Calculated properties

Task: estimate the PBEsol result for Sr2CaHf3O9 in Pm, No. 6.
Answer: volume 13.2 Å³ per atom

Task: estimate the rev-vdW-DF2 result for AsSeBr in P3m1, No. 156.
Answer: volume 25.8 Å³ per atom

Q: What does HSE06 give for Li2MoSe4 in Fd-3m, No. 227?
A: The volume is 23.3 Å³ per atom.

Q: What does r2SCAN give for LuNi3Si2 in P6/mmm, No. 191 (+0.5% biaxial strain in the (0001) plane)?
A: The volume is 13.4 Å³ per atom.

Q: What does r2SCAN give for Cu2CdTiSe4 in Fmm2, No. 42?
A: The volume is 23.3 Å³ per atom.

Q: What does SCAN+rVV10 give for arsenic(III) oxide in R3m, No. 160 (-2% uniaxial strain along [1-100])?
A: The volume is 17.6 Å³ per atom.
Measurements on unstrained As2O3 (P21/c) find a volume of 15.30 Å³/atom (diffraction).

Task: estimate the PBEsol result for BeCd4S5 in R3m, No. 160.
Answer: volume 22.7 Å³ per atom

Task: estimate the r2SCAN result for BeZnGe2N4 in I-4, No. 82.
Answer: volume 10.3 Å³ per atom

Task: estimate the PBEsol result for Fe6TeSSe in Cm.
Answer: volume 14.5 Å³ per atom

Task: estimate the r2SCAN result for antiperovskite Ca3SnO in Pm-3m.
Answer: volume 22.5 Å³ per atom
In the lab, Ca3SnO (Pm-3m) shows a volume of 22.59 Å³/atom (diffraction).

Q: What does vdW-DF-cx give for ZrNbC2 in P-3m1, No. 164?
A: The volume is 11.9 Å³ per atom.

Task: estimate the PBEsol result for TiNi5Cu2 in I4/mmm, No. 139 (+1.6% biaxial strain in the (001) plane).
Answer: volume 11.1 Å³ per atom

Task: estimate the MACE-MPA-0 (machine-learned potential) result for Ca2CuInO3S in P4/nmm, No. 129.
Answer: volume 15.7 Å³ per atom

Task: estimate the EAM (force field) result for CoNi3Fe4 in R3m, No. 160.
Answer: volume 11.3 Å³ per atom

Q: What does optB88-vdW give for C6H18BGaO in P21/c (remark: doubtful: the cell isn't fully relaxed)?
A: The volume is 8.6 Å³ per atom.
Experimentally, C6H18BGaO (P21/c) has a volume of 9.26 Å³/atom (190 K, diffraction).

Task: estimate the LDA result for NbCo2Al3 in P4/mmm, No. 123.
Answer: volume 12.6 Å³ per atom

Q: What does PET-OMAD-S (machine-learned potential) give for V6TeSe in P3?
A: The volume is 13.5 Å³ per atom.

Q: What does PET-MAD-S 1.6 (machine-learned potential) give for rock-salt InSe in Fm-3m (at 1.5 GPa)?
A: The volume is 24.6 Å³ per atom.

Q: What does PET-OMAD-S (machine-learned potential) give for HfCuIr2Co2Al2 in P-4m2, No. 115 (-1.5% biaxial strain in the (001) plane)?
A: The volume is 13.1 Å³ per atom.

Q: What does PBEsol give for B20 MnSi in P213 (-0.5% biaxial strain in the (110) plane)?
A: The volume is 11.2 Å³ per atom.
In the lab, unstrained MnSi (P213) shows a volume of 11.84 Å³/atom (diffraction).

Task: estimate the r²SCAN+rVV10 result for Cu2NiSn in P4/mmm, No. 123 (-1.5% uniaxial strain along [110]).
Answer: volume 13.2 Å³ per atom
Experiment gives unstrained Cu2NiSn (Fm-3m) a volume of 13.26 Å³/atom (diffraction).

Task: estimate the HSE12s+SOC result for IrCuAl2 in Cmme (at 3 GPa).
Answer: volume 13.0 Å³ per atom

Q: What does PBEsol give for InNiF6 in R-3, No. 148 (spins ferromagnetic)?
A: The volume is 12.6 Å³ per atom.

Q: What does PBEsol give for Ta3Mo4 in I4/mmm, No. 139?
A: The volume is 16.2 Å³ per atom.